At the rev-vdW-DF2 level, DySI (Pmmn, #59) shows a volume of 33.7 Å³ per atom.
At the r2SCAN+rVV10 level, K3Fe3Cl13 (P2) shows a volume of 27.7 Å³ per atom.
At the DFT (r2SCAN) level, LiNiF3 (R3c) shows a volume of 10.0 Å³ per atom.
At the DFT (r2SCAN) level, Ca3P3N7 (P2/c) shows a volume of 12.3 Å³ per atom.
At the hybrid DFT (HSE06) level, Cs2CoO3 (Cmcm) shows a volume of 22.7 Å³ per atom.
At the DFT (PBE) level, Au2SrGe2 (I4/mmm, #139) shows a volume of 22.1 Å³ per atom. Experimentally, it has a volume of 21.05 Å³/atom (diffraction).
According to DFT (r2SCAN), Be12Ni2C3 (I4/mmm, #139) (ISPIN = 1) has a volume of 7.5 Å³ per atom.
According to r2SCAN+U, Cr5CoO9 (P-3, #147) has a volume of 9.5 Å³ per atom.
At the vdW-DF-cx level, Pb4S3I2 (R-3m, #166) shows a volume of 30.6 Å³ per atom.
According to DFT (r2SCAN), OsReSc (Cmcm, #63) has a volume of 16.8 Å³ per atom.
At the HSEsol level, ZnRbAs (P63/mmc, #194) shows a volume of 27.7 Å³ per atom.
At the r2SCAN+rVV10 level, CuHoF4 (Cmmm, #65) shows a volume of 13.1 Å³ per atom.
According to DFT (r2SCAN), Ir3ScH (Pm-3m, #221) has a volume of 12.5 Å³ per atom.
According to DFT (PBE), LaRh (Cmcm) has a volume of 23.9 Å³ per atom.
According to DFT (PBE), Ir7Ta4Si6 (Im-3m, #229) has a volume of 15.0 Å³ per atom.
At the DFT (PBE) level, TlNaO2 (R-3m, #166) shows a volume of 14.1 Å³ per atom.
According to r2SCAN+rVV10, Cs4MnS4 (Immm) has a volume of 36.6 Å³ per atom.
At the r2SCANh level, GaZn2CuTe4 (I-42m, #121) shows a volume of 27.9 Å³ per atom.
At the DFT (r2SCAN) level, Cr2BaH4O (I4mm, #107) shows a volume of 13.4 Å³ per atom.
According to HSEsol, CsCaBi (P63/mmc) has a volume of 46.3 Å³ per atom.
According to r2SCAN+U+rVV10, AlCrF5 (C2/m) has a volume of 12.1 Å³ per atom.
At the r2SCAN+rVV10 level, Na2Nb4O19Se4 (P-1, #2) shows a volume of 14.2 Å³ per atom.
According to DFT (r2SCAN), TiZrGe (P4/nmm, #129) (ISPIN = 1) has a volume of 18.1 Å³ per atom.
At the r2SCAN+rVV10 level, TaTe (P4/nmm, #129) shows a volume of 23.8 Å³ per atom.
According to PBE0, potassium cyanide (KCN) (I4mm, #107) has a volume of 22.9 Å³ per atom.
At the DFT (r2SCAN) level, RuCr3Ba2As4 (C2/m, #12) shows a volume of 22.5 Å³ per atom.
According to DFT (r2SCAN), Ni2Hg3Te2Cl6 (P-3m1, #164) has a volume of 27.6 Å³ per atom.
At the DFT (r2SCAN) level, NaTbO2 (I41/amd) shows a volume of 13.7 Å³ per atom.
According to DFT (r2SCAN), iron palladium (FePd) (I41/amd, #141) has a volume of 13.8 Å³ per atom.
At the DFT (r2SCAN) level, BeCuIr2Tb2 (C2/m, #12) shows a volume of 16.5 Å³ per atom.
At the r2SCAN+rVV10 level, BiTeF (P3m1, #156) shows a volume of 24.7 Å³ per atom.
At the DFT (r2SCAN) level, PmRu2P2 (I4/mmm) shows a volume of 16.2 Å³ per atom.